CuSmBiO4 (I4mm)
functional: DFT-PBE
volume: 14.0 Å³ per atom

ZrTi4N5 (Immm), -1% biaxial strain in the (001) plane
functional: PET-OMAD-S (machine-learned potential)
volume: 9.7 Å³ per atom

Cs2CoSe2 (Ibam), -0.8% biaxial strain in the (100) plane
functional: DFT-PBEsol
remark: not the ground state
volume: 33.2 Å³ per atom

Fe2Li14O9 (P1)
functional: PBE+U
volume: 9.5 Å³ per atom

ZnO (zinc oxide) (P42/mnm)
functional: PET-OMat-S (machine-learned potential)
volume: 13.0 Å³ per atom
measured: ZnO (P63mc): volume 11.90 Å³/atom (298 K, diffraction)

Zr2SrBaO6 (P4/mmm)
functional: PET-OMat-S (machine-learned potential)
volume: 14.9 Å³ per atom

perovskite dysprosium chromite
functional: PBE+U
volume: 11.4 Å³ per atom
measured: volume 10.97 Å³/atom (diffraction)

ordered Sn0.25Ge0.375Si0.375 (P3m1)
functional: DFT-PBEsol
volume: 24.4 Å³ per atom